First-principles data

half-Heusler ZrIrSb | r2SCAN meta-GGA | lowest zone-center optical phonon frequency (negative if imaginary): 169.3 cm-1 | directionally averaged lattice thermal conductivity κ_L at 300 K: 19.29 W/(m K) | isotopically pure lattice thermal conductivity κ_pure at 300 K, averaged over x, y and z: 19.94 W/(m K); vs observed: thermal conductivity 9.5 W/(m K) (polycrystal, 97% dense, 300 K, laser flash)
monoclinic GaAlS2Se (Cm, monoclinic) | HSE06 hybrid DFT | lowest zone-center optical phonon frequency (negative if imaginary): 89.26 cm-1
tetragonal ordered Cd0.4Zn0.6S0.8Se0.2 (I-4m2, tetragonal) | r2SCAN meta-GGA | lowest zone-center optical phonon frequency (negative if imaginary): 34.53 cm-1 | directionally averaged lattice thermal conductivity κ_L at 300 K: 5.688 W/(m K) | lattice contribution to the thermal conductivity normal to the c axis at 300 K: 6.744 W/(m K) | isotopically pure lattice thermal conductivity κ_pure at 300 K, averaged over x, y and z: 5.845 W/(m K)
monoclinic NaAlSe2 (C2/c, monoclinic), +1.6% biaxial strain in the (001) plane, other dimensions held | HISS | lowest zone-center optical phonon frequency (negative if imaginary): 59.25 cm-1